Simulation summary

LDA run on delafossite PdCoO2 in R-3m, (11-20) surface, 8.4 Å film finished: work function Φ = 5.05 eV; vs measured: PdCoO2 (R-3m): work function = 7.8 eV (single crystal, (0001) face, scanning tunnelling microscopy)
PBEsol run on rock-salt NbC in Fm-3m, (001) surface, 13.5 Å film finished: work function Φ = 3.91 eV; vs measured: NbC (Fm-3m): work function = 3.8 eV
r2SCAN run on L12 FeNi₃ (111) surface, 4.0 Å film finished: work function Φ = 5.03 eV
r2SCAN run on Nb2CN in P3m1, (11-20) surface, 4.9 Å film finished: work function Φ = 3.77 eV
PBE run on AuInSn intermetallic, (110)-cut slab, about 9 Å thick, with Bi for the outermost In finished: work function Φ = 4.11 eV
r2SCAN run on tantalum vanadium carbide TaVC in P3m1, (11-20) face, 7.5 Å film finished: work function Φ = 3.51 eV
PBEsol run on TiTaAl4 in Amm2, (010) surface, 3.9 Å film finished: work function Φ = 4.25 eV
PBEsol run on CoCu₄ intermetallic in C2/m, (100) face, 3.7 Å film finished: work function Φ = 4.81 eV
revPBE run on TiAl₂ intermetallic in Cmmm, (010) face, 6.1 Å film finished: work function Φ = 3.91 eV
PBE run on CoNiCu intermetallic in I4mm, (110) face, 7.1 Å film finished: work function Φ = 4.64 eV
LDA run on Ga6SeS5, Zn substituting for Ga (site 3 of 6) in a sheet, 1 in 18 (remark: doubtful) finished: work function Φ = 5.93 eV
LDA run on ordered NiGe₀.₅Si₀.₅ (100) surface in P2₁, 4.6 Å film finished: work function Φ = 4.69 eV
LDA run on L12 PtNi3 in Pm-3m, (111) surface, 8.4 Å film finished: work function Φ = 5.32 eV
PBEsol run on tungsten titanium carbide WTi₃C₄ in R-3m, (11-20) face, 6.1 Å film finished: work function Φ = 3.96 eV
PBEsol run on zirconium sulfide ZrS in P4/nmm, (001) face, 16.1 Å film finished: work function Φ = 3.47 eV
optB88-vdW run on strontium palladium germanide SrPd₂Ge₂ in I4/mmm, (100) face, 6.5 Å film finished: work function Φ = 3.76 eV